## LaYAl₂ [#123], Ga_Al, 1 in 16
N12 results
remark: doubtful: it includes the strain energy of another functional's geometry
substitution energy: -0.39 eV

## Sc8Sn2Se3S3 [C2/m]
DFT-HSE06 results
energy of formation: -1.54 eV/atom

## GdBiO₄ [#14]
DFT-r2SCAN results
mean electron mass: 0.38 m_e

## Pt2Cu3Al2 [R3m]
PET-OMAD-S (machine-learned potential) results
energy of formation: -0.23 eV/atom

## Rh₅AgIn₄ [#123]
r2SCAN+D3(BJ)-ATM results
density of states within about 0.2 eV of the Fermi level: 0.341 states/eV per atom

## HfPt₂NiSi₄ [#6], Ag_Pt (9-fold site), 1 in 8
DFT-r2SCAN results
lattice constant a: 5.478 Å
lattice constant b: 3.715 Å
lattice constant c: 5.972 Å
mean distance from the doped site to its 9 nearest neighbours: 2.739 Å
change in volume per atom: 1.277 %

## Cu₄ZnCdGe₂Te₈ [#5]
DFT-PBEsol results
volume: 27.4 Å³/atom

## skutterudite BaFe₄Sb₁₂, V_Sb×, 34-atom cell, from the pure elements
DFT-PBEsol results
defect formation energy: 2.67 eV

## ScIn₂Al₃N₆ [#8], Al_In× (site 2 of 2), 36-atom cell
DFT-PBEsol results
computed widest gap near the Fermi level: 1.891 eV
computed gap between filled and empty levels: 1.891 eV

## Ba₅Ga₅Sn [#187]
DFT-r2SCAN results
lattice constant a: 6.034 Å
lattice constant c: 10.90 Å
measured: a = 5.995, c = 10.86 Å (diffraction)

## (110) Mg₂PdBi surface [#123], 9.3 Å film
DFT-r2SCAN results
computed band gap: 0.00 eV

## Ti₂NbRu₃ [#123]
vdW-DF-cx results
energy of formation: -0.58 eV/atom

## TaAlN2 [P3m1], (11-20) surface, 4.7 Å film
AM05 results
density of states within about 0.2 eV of the Fermi level: 0.297 states/eV per atom

## Ga₆AlAsSb₆ [#160], V_Sb× (site 1 of 6), 42-atom cell, from the pure elements
GAM results
remark: doubtful: it includes the strain energy of another functional's geometry
defect formation energy: 1.88 eV

## Ta₂Nb₃VC₃ [#156], Vac_V×, 36-atom cell, from the pure elements
DFT-r2SCAN results
defect formation energy: 4.63 eV

## HfPd2Si2 [I4/mmm], neutral Pd-on-Hf antisite, 25-atom cell, from the pure elements
MS1 results
remark: doubtful: it includes the strain energy of another functional's geometry
defect formation energy: 1.83 eV